DFT results

- NaGaO2 (space group Pna21): DFT-PBEsol computed smallest direct gap 2.909 eV
- ordered AlP0.5As0.5 (space group R3m, No. 160), +1.2% biaxial strain in the (0001) plane: HSE06@PBE computed smallest direct gap 2.731 eV
- CdZnS2 (space group Ima2), -4.5% biaxial strain in the (100) plane, other dimensions held: HSE06@PBE computed smallest direct gap 2.629 eV
- Na4GeCS6 (space group Cm, No. 8): HSE06@PBE computed smallest direct gap 2.439 eV
- Ba2CaTeO6 (space group I4/m): PBE0@PBE computed smallest direct gap 6.203 eV
- antiperovskite Ca3BiN (space group Pm-3m), on the lattice of Ca3AuN: DFT-PBEsol computed smallest direct gap 0.228 eV
- SnC3 (space group P-4m2, No. 115), -0.8% uniaxial strain along [001]: PW91 computed smallest direct gap 0.663 eV
- Al3P2As (space group P3m1, No. 156): PBEsol+D3(BJ) computed smallest direct gap 2.385 eV
- ordered Ge1.5Si1.5N4 (space group Pm, No. 6), +3% uniaxial strain along [100], other dimensions held: HSE06@PBE computed smallest direct gap 4.230 eV
- ScSnSe2I (space group I-4m2, No. 119): HSEsol computed smallest direct gap 0.862 eV
- ScTaO4 (space group Pnc2): HSE06+D3(BJ) computed smallest direct gap 5.233 eV
- HfSnSi2O8 (space group I-4m2, No. 119), -3.6% biaxial strain in the (001) plane: HSE06@PBE computed smallest direct gap 4.896 eV
- ScGa3Al2N6 (space group Cm, No. 8), -0.75% uniaxial strain along [100]: optB88-vdW computed smallest direct gap 2.764 eV
- thortveitite-type Mg2As2O7 (space group C2/m, No. 12), +3% biaxial strain in the (010) plane, other dimensions held: DFT-PBE computed smallest direct gap 2.934 eV
- InGaO3 (space group Cm), -1.6% uniaxial strain along [001]: HSE06@PBE computed smallest direct gap 2.985 eV [measured: unstrained InGaO3 (β-Ga2O3 type, C2/m): band gap = 3.3 eV (approximate)]
- wurtzite CuI, +3% uniaxial strain along [0001]: PBEsol0 computed smallest direct gap 2.431 eV [measured: unstrained CuI (F-43m): band gap = 2.95 eV]